Computed values

With r²SCAN, we obtain for orthorhombic InBNP [Amm2] a DOS near EF (about ±0.4 eV) of 0.203 states/eV per atom.
Calculations on titanium(IV) oxide (anatase) (-2.25% uniaxial deformation along [001]) with GW (G0W0@PBEsol) yield a calculated band gap Eg of 3.51 eV. When unstrained TiO2 (anatase, I41/amd) is measured, the band gap is 3.3 eV (powder, UV-vis diffuse reflectance).
Calculations on Pb2SSe [R-3m] with HSE06 yield a calculated smallest valence-to-conduction band gap at the same k-point of 0.679 eV. Experiment gives PbS0.5Se0.5 (alloy, Fm-3m) a band gap of 0.33 eV (300 K).
Calculations on orthorhombic TiTa₂Si₆ [C222] (-0.8% uniaxial deformation along [100]) with GGA-PBEsol yield a DOS near EF (about ±0.2 eV) of 0.236 states/eV per atom, an energy difference ΔE with respect to the unstrained lattice of 1.160 meV atom⁻¹ and a uniaxial tensile stress (negative in compression) of -3.061 GPa.
Calculations on hexagonal Sn (elemental tin) [P6₃/mmc] with vdW-DF-C09 yield a cell volume per atom of 35.6 Å³ per atom. In the lab, Sn (I41/amd) shows a volume of 27.06 Å³/atom (298 K, diffraction).
Calculations on 4H-ZnS [P63mc] with PW91 yield a calculated smallest valence-to-conduction band gap at the same k-point of 2.229 eV. When ZnS (P63mc) is measured, the band gap is 3.85 eV (4H).
Calculations on cubic PbMgFeH₆ [F-43m] (at 4 gigapascals) with GGA-PBEsol (remark: doubtful) yield a harmonic average of the effective mass of holes over crystal directions of 2.310 m₀.
Calculations on Mo6CoSe8 [R-3] with MACE-MPA-0 (machine-learned potential) (remark: without LO-TO splitting) yield a highest optical phonon frequency at Γ of 272 cm-1.
With PET-OMat-S (machine-learned potential), we obtain for AuPdSn2 [P-31m] (at 2 GPa) a cell volume per atom of 21.6 Å³ per atom.
Calculations on trigonal Hf₄Ta [P-3m1] (at 0.5 gigapascals) with r²SCAN yield a DOS near EF (about ±0.2 eV) of 0.960 states/eV per atom.
Calculations on hexagonal MoP (molybdenum monophosphide) [P6₃/mmc] with GGA-PBEsol yield an enthalpy of formation of -0.73 eV per atom.
Calculations on hexagonal MnMo₃P₄ [P-6m2] (at 7.5 gigapascals) with GGA-PBEsol yield a DOS near EF (about ±0.2 eV) of 0.469 states/eV per atom and a largest atomic spin magnetic moment of 0.001 μB.
With PBE+D3(BJ), we obtain for hexagonal LiVNCl [P-6m2] a total magnetic moment per atom of 0.10 μB/atom.
With LDA, we obtain for hexagonal WMoP₂I₂ [P-6m2] a DOS near EF (about ±0.2 eV) of 0.629 states/eV per atom.
Calculations on tetragonal KLaZrTiO₆ [I-4] ((001) plane strained biaxially by +3%) with GGA-PBEsol yield a calculated smallest valence-to-conduction band gap at the same k-point of 2.418 eV.
Calculations on orthorhombic In₄Te₃S [Cmmm] with PET-MAD-S 1.6 (machine-learned potential) yield a lowest zone-center optical phonon frequency (negative if imaginary) of -42.18 cm-1.